SnCl2, sheet by HSE06@PBE -> IP 7.39 eV
ZrSi2O6 (C222), in the unit cell of GeSi2O6 by PBE0@PBE -> calculated E_gap 7.01 eV
In2AlAs3 (P-3m1) by DFT-PBEsol -> formation enthalpy -0.11 eV per atom
CSi9 (I-4) by Tersoff (force field) -> volume per atom 17.4 Å³ per atom
HfTi3O8 (C222), +2.4% uniaxial strain along [010] by GFN1-xTB (tight binding) -> volume per atom 10.9 Å³ per atom
wurtzite AlP (P63mc) by DFT (LDA) -> total (electronic + ionic) dielectric constant 10.6; vs experiment: AlP (F-43m): static permittivity 9.8 (300 K)
ordered ZnSe0.75Te0.25 (Cm) by DFT-PBEsol -> volume per atom 23.8 Å³ per atom
Sb2RuFeO6 (C2/m), at 10 gigapascals by DFT-PBE -> longest Fe–neighbour distance in the first coordination sphere 1.956 angstrom, volume change -9.534 %
KBiHf2O6 (Pmm2), -3% uniaxial strain parallel to [010] by DFT-r2SCAN -> longest Hf–neighbour distance in the first coordination sphere 2.226 angstrom, mean strain normal to the load axis 0.906 %
ordered Sn0.5Si0.5Se2 (I-4) by DFT-PBE (remark: doubtful) -> orientationally averaged effective hole mass (harmonic average) 0.746 m_0
BaAg5 (P6/mmm) by DFT-PBE -> min. optical phonon freq. at Γ (imag. as negative) 35.25 cm^-1
L12 Pt3Ni, under biaxial strain of -0.5% in the (001) plane by MEAM (force field) -> volume per atom 14.0 Å³ per atom
ScTiBiAlO6 (R3), under biaxial strain of +0.8% in the (0001) plane by DFT-PBEsol -> volume per atom 11.4 Å³ per atom
bcc Ti, at 2 gigapascals by DFT-PBE -> N(E) within ~0.2 eV of EF 2.252 states/eV per atom, Fermi-surface average of vF 3.000 10⁵ m/s, ΔH relative to P6/mmm 116.8 meV per atom
TiWGe (P-62m), at 12 GPa by DFT-r2SCAN -> a 6.925 angstrom, c lattice constant 3.223 angstrom, ρ_calc 11.33 g/cc, mean NN distance 2.556 angstrom, minimum distance from W to its nearest neighbors 2.457 angstrom, longest W–neighbour distance in the first coordination sphere 2.566 angstrom
Sc2AsPO8 (I-4m2), +3% uniaxial strain along [100] by optB88-vdW (remark: doubtful) -> electron effective mass m* 0.87 m_0
Ti3CoPd2Ge3 (Amm2) by DFT-PBE -> N(E) within ~0.2 eV of EF 0.774 states/eV per atom
ordered GaTe0.25Se0.75 (P-3m1), [11-20]–[0001] shear strain: +2.25% by rev-vdW-DF2 -> strain energy per atom 0.346 meV per atom, shearing stress (τ) 0.192 GPa
CuInGeSe4 (I-4), under biaxial strain of -1% in the (001) plane by DFT-r2SCAN -> strain perpendicular to the (001) plane 1.099 %
KLuS2 (R-3m), under biaxial strain of +1.5% in the (10-10) plane by PBEsol+D3(BJ) -> strain energy per atom 3.562 meV per atom, mean in-plane stress (negative in compression) 1.620 GPa
NaLaPb2O6 (I-42m) by MACE-MPA-0 (machine-learned potential) -> formation enthalpy -1.71 eV per atom
Ag6GeCrS8 (Pm), under biaxial strain of +1% in the (010) plane by DFT-HSE06 -> calculated E_gap 0.71 eV
Ba4Se3O (Pm-3m) by MACE-MPA-0 (machine-learned potential) -> volume per atom 34.1 Å³ per atom
Sr4P3 (I-43d) by DFT-PBE -> min. optical phonon freq. at Γ (imag. as negative) 62.17 cm^-1
CoNi2Cu3Sn2 (Pm), -3% uniaxial strain along [100] by DFT-r2SCAN -> N(E) within ~0.2 eV of EF 0.584 states/eV per atom, strain energy per atom 4.997 meV per atom, uniaxial normal stress (compression negative) -3.796 GPa
Cd5Se4Te (I-4m2) by DFT (LDA) -> calculated min. direct gap 0.438 eV; vs experiment: CdSe0.8Te0.2 (alloy, P63mc): band gap 1.56 eV (film, optical absorption)
Ga7P4As2Sb (R3m), +1.5% uniaxial strain parallel to [0001] by DFT-PBE -> calculated E_gap 0.00 eV
EuCdZnP2 (P3m1), under biaxial strain of -3% in the (11-20) plane by PW91 -> calculated E_gap 0.00 eV
CaSrCuO3 (Imm2) by DFT (LDA) -> N(E) within ~0.2 eV of EF 0.114 states/eV per atom
Li2MgSi2O6 (R-3) by rigid-ion Morse (force field) -> c11 196.0 GPa, c12 147.9 GPa, c13 -5.73 GPa, c33 152.2 GPa, c44 6.64 GPa
Sr2ZnWO6 (Fm-3m), at 2 GPa by HSE06@PBE -> calculated min. direct gap 4.879 eV
In4SbP3 (P-43m) by GFN1-xTB (tight binding) -> min. optical phonon freq. at Γ (imag. as negative) 22.83 cm^-1